DFT results

hcp Ag, (0001) in-plane biaxial strain of +3%
functional: PET-OMat-S (machine-learned potential)
remark: without LO-TO splitting
highest phonon wavenumber at q = 0 (without LO–TO splitting): 157 1/cm

O'3-NaNiO2 (C2/m)
functional: PBE+U
highest spin magnetic moment among all atomic sites: 1.056 Bohr magnetons
lab value: ordered moment 1 μB (monoclinic Jahn-Teller distorted layered structure, powder, for Ni, neutron diffraction)

ordered Mg0.6Zn0.4S (#71)
functional: MACE-MPA-0 (machine-learned potential)
atomic volume: 17.3 Å³/atom

ordered Y3Sc0.5In0.5N4 (#12), +1.5% [001] uniaxial strain
functional: PBE
atomic volume: 14.2 Å³/atom

zincblende InSb
functional: optB88-vdW
remark: without LO-TO splitting
highest phonon wavenumber at q = 0 (without LO–TO splitting): 169 1/cm
lab value: highest zone-centre phonon 179.6 cm⁻¹ (zincblende, 300 K, polarized micro-Raman)

CoNiIn2 intermetallic (#123), (001) in-plane biaxial strain of -0.8%
functional: MACE-MPA-0 (machine-learned potential)
remark: without LO-TO splitting
highest phonon wavenumber at q = 0 (without LO–TO splitting): 173 1/cm

ordered Mg0.5Zn0.5O (#156), P3m1 ordered phase, 50% dissimilar pairs
functional: PET-OMAD-S (machine-learned potential)
energy relative to the P3m1 ordering with 25% unlike pairs: -3.795 meV/atom

HfMoN2 (hafnium molybdenum nitride) (#164)
functional: PW91
remark: doubtful: it includes the strain energy of another functional's geometry
E_form: -0.84 eV atom⁻¹

pyrite-type PtBi2 (#205)
functional: LAK
E_form: -0.18 eV atom⁻¹

hexagonal MoP, (10-10) in-plane biaxial strain of +2%
functional: SevenNet-l3i5 (machine-learned potential)
remark: without LO-TO splitting
highest phonon wavenumber at q = 0 (without LO–TO splitting): 361 1/cm
lab value: unstrained MoP (P-6m2): highest zone-centre phonon 409 cm⁻¹ (single crystal, Raman at room temperature)

InB2N2Sb (P3m1), at 6 GPa
functional: LDA
near-Fermi-level density of states (DOS, window half-width ≈ 0.2 eV): 0.126 states/eV per atom

ordered Sn0.5Ge0.25Si0.25O2 (#65)
functional: HSE06@PBE
calculated electronic band gap: 2.88 eV

ordered Hf0.5Zr0.5O2 (#88)
functional: PBEsol
remark: doubtful
directionally averaged hole effective mass (harmonic mean): 1.637 m_e

BaPbHf2O6 (Pmm2)
functional: PBE0@PBE
calculated direct gap Eg,dir: 5.700 eV

MnZnPCl, two-dimensional crystal
functional: HSE03
remark: not the ground state
magnetic moment: 1.25 μB per atom

CoPt3GeSi3 (#6), -1.5% [100] uniaxial strain
functional: PBE
maximum first-shell bond length around germanium: 2.689 Å
mean ε_trans: 0.541 %